Benchmark for laitakarite (Bi4Se3)

Volume: calculated: rVV10 31.88 Å³/atom; r²SCAN+D3(BJ) 30.64 Å³/atom; DFT (PBEsol) 29.61 Å³/atom; CHGNet 0.3.0+D3(BJ) (machine-learned potential) 29.99 Å³/atom; r²SCAN+D3(BJ)-ATM 30.83 Å³/atom; rev-vdW-DF2 30.68 Å³/atom; DFT-LDA 29.05 Å³/atom; MACE-MPA-0+D3(BJ) (machine-learned potential) 30.12 Å³/atom; PET-OMat-S+D3(BJ) (machine-learned potential) 29.86 Å³/atom; vdW-DF3-opt1 29.98 Å³/atom; DFT (r2SCAN) 31.71 Å³/atom; DFT (PBE) 31.84 Å³/atom; vdW-DF3-opt2 30.46 Å³/atom; optB88-vdW 32.12 Å³/atom | experiment: 30.08 Å³/atom (diffraction)
Lattice constant c: calculated: rev-vdW-DF2 40.19 Å; r²SCAN+rVV10 40.59 Å; DFT (r2SCAN) 41.94 Å; r²SCAN+D3(BJ) 40.67 Å; PBE+D3(BJ) 39.43 Å | experiment: 39.9 Å (single crystal); 39.97 Å (laitakarite type)
Lattice constant a: calculated: rev-vdW-DF2 4.302 Å; PBE+D3(BJ) 4.276 Å; r²SCAN+D3(BJ) 4.271 Å; r²SCAN+rVV10 4.275 Å; DFT (r2SCAN) 4.281 Å | experiment: 4.27 Å (laitakarite type)